Simulation summary

rhombohedral barium cyanamide was studied in HSE, where its calculated minimum direct band gap equals 3.28 eV.

demicheleite-(Br) (BiSBr) (space group Pnma) was studied in HSE, where its calculated minimum direct band gap equals 2.83 eV. Experiment gives BiSBr (Pnma) a smallest direct gap of 1.97 eV (nanostructure, diffuse reflectance).

Within HSE, sodium monophosphide (space group #19) is found to have a calculated minimum direct band gap of 1.59 eV.

BeAuC2N3 (space group #59) was studied in r2SCAN+rVV10, where its calculated minimum direct band gap equals 0.80 eV.

Within HSE06+D3, WMo2Te6 (space group #187) is found to have a calculated minimum direct band gap of 1.51 eV, a mass density of 8.84 g/cm3 and a formation energy with respect to competing phases of 27 meV/atom.

RbGaF4 (space group #63) was studied in HSE, where its calculated minimum direct band gap equals 8.19 eV.